Pt2Si (space group I4/mmm, tetragonal); r2SCAN; formation energy: -0.77 eV atom⁻¹; vs experiment: formation enthalpy -190 kJ/mol (298.15 K, calorimetry)
A-site-ordered perovskite CaCu3Ru4O12, (100) face, slab: large; RPBE; E_ad of O using RPBE: 1.346 eV